Calculated properties

[r²SCAN] TiMoAl4 in Imma, No. 74, (001) slab, 12.1-Å-thick slab: magnetic moment per atom = 0.0 μB/atom
[r²SCAN] ordered CdSe0.8Te0.2 in I-4, No. 82, (100) slab, 14.6-Å-thick slab: calculated minimum direct energy gap = 1.122 eV; vs measured: CdSe0.8Te0.2 (alloy, P63mc): band gap = 1.56 eV (film, optical absorption)
[r²SCAN] Mg2CdZn3S6 in Cm, No. 8, neutral S monovacancy (V(S)) (next to 4 Zn), relative to the pure elements, supercell of 24 atoms: E_form = 4.3 eV
[PBEsol] TiNb2Ga4 in I4/mmm, No. 139: lowest zone-centre optic mode frequency (negative when imaginary) = 67.51 cm-1
[HSE06] ZnSnPSb in Cc, No. 9, Se atom occupying a P lattice site (Se(P)), substituted fraction x = 1/8: calculated max. energy gap near EF = 0.534 eV, calculated ε(lowest unoccupied) − ε(highest occupied) = 0.000 eV
[PBEsol] L10 NiFe in P4/mmm, No. 123: atomic volume = 11 A^3/atom; vs measured: volume = 11.49 Å³/atom (diffraction)
[r²SCAN] LaScNiP2 in P63mc, No. 186 (remark: doubtful: the gap is so narrow that the bands may be crossed or inverted): calculated minimum direct energy gap = 0.382 eV
[r²SCAN] K2BeGeCl6 in R3, No. 146: atomic volume = 30 A^3/atom
[HSE06] YPt2Cu in P4/mmm, No. 123, Ag atom occupying a Pt lattice site (Ag(Pt)), substituted fraction x = 1/16: DOS within ~0.4 eV of EF = 0.174 states/eV per atom
[PET-OMAD-S (machine-learned potential)] Au4Ag3 in Immm, No. 71, (110) slab, 11.7-Å-thick slab: γ_surf = 1.0 J m-2
[r²SCAN] MgCu2SiSe4 in Pmn21, No. 31, Pd atom occupying a Cu lattice site (Pd(Cu)), substituted fraction x = 1/8: total spin magnetic moment of the cell = 1 μ_B, largest on-site spin moment = 0.419 μ_B
[r2SCAN+rVV10] MnAu4Ag in P4/mmm, No. 123, (101) slab, 12.5-Å-thick slab (remark: not the ground state): WF = 4.8 eV
[PBEsol] In5BAs6 in Pm, No. 6: atomic volume = 25 A^3/atom
[PET-OMat-S (machine-learned potential)] Ag2MnSnBr6 in R-3, No. 148: GH = 8.17 GPa, VRH Young's modulus = 22.25 GPa, elastic modulus C11 = 39.21 GPa, elastic modulus C12 = 20.53 GPa, elastic modulus C13 = 21.15 GPa, elastic modulus C33 = 38.07 GPa
[PBEsol] SrLa3Zn2 in P4/mmm, No. 123: DOS within ~0.4 eV of EF = 1.163 states/eV per atom
[LDA] AgCNS in Pnnm, No. 58, Se atom occupying a N lattice site (Se(N)), 25% Se-doped: total spin magnetic moment of the cell = 1 μ_B, largest on-site spin moment = 0.308 μ_B
[HSE06] NbWTe4 in P-3m1, neutral Nb vacancy, 48-atom cell, from the pure elements (remark: doubtful: it includes the strain energy of another functional's geometry): E_form = 2.8 eV
[r2SCAN+D4] LiBiF4 in I41/a: atomic volume = 13 A^3/atom; vs measured: volume = 13.25 Å³/atom (diffraction)
[PBEsol] HfNb4C3 in P63/mmc, No. 194, Zr atom occupying a Hf lattice site (Zr(Hf)), 16.7% Zr-doped: DOS within ~0.4 eV of EF = 0.564 states/eV per atom
[HSE06] Mg2Sc2MnS6, (110) film, about 10 Å thick (on the ordered crystal's own axes), with Se for the outermost S: calculated band gap = 2.3 eV
[r²SCAN] zinc silicon diphosphide in C2, No. 5: atomic volume = 19 A^3/atom
[r²SCAN] Al3N2P in Cm, No. 8, neutral N monovacancy (V(N)) (site 4 of 4), relative to the pure elements, supercell of 36 atoms: E_form = 4.4 eV
[PBEsol] Zr2TaGe2 in P4/mbm, No. 127, (100) slab, 10.4-Å-thick slab: WF = 3.9 eV
[r2SCAN+SOC] Sc8AsP3Sb4 in I4/mmm, No. 139: heat of formation = -1.3 eV/atom
[mBEEF] Rb2PdSSe in Imm2, No. 44, (100) slab, 7.4-Å-thick slab: EA = 2.2 eV
[BEEF-vdW] cubic inverse perovskite Ca3GeO: K0 = 54 GPa
[r²SCAN] FePd8Ni2 in C2/m, No. 12: atomic volume = 14 A^3/atom
[PBEsol] Cr2TaNbC4 in R-3m: DOS within ~0.4 eV of EF = 0.596 states/eV per atom, spin polarization near the Fermi level = 36.16 %, largest on-site spin moment = 1.510 μ_B
[r²SCAN] V3CoNi2Si3 in P3m1, No. 156: DOS within ~0.4 eV of EF = 0.790 states/eV per atom
[HSE12] In2STe2 in Imm2, No. 44, (100) slab, 8.7-Å-thick slab: calculated band gap = 2.6 eV
[r²SCAN] RuCoNi2 in R-3m, No. 166, (11-20) slab, 7.6-Å-thick slab (remark: doubtful): WF = 4.3 eV
[r²SCAN] Be2Ge2P3Sb in C2, No. 5: mean separation ⟨d⟩ between beryllium and its 4 closest neighbors = 2.247 angstrom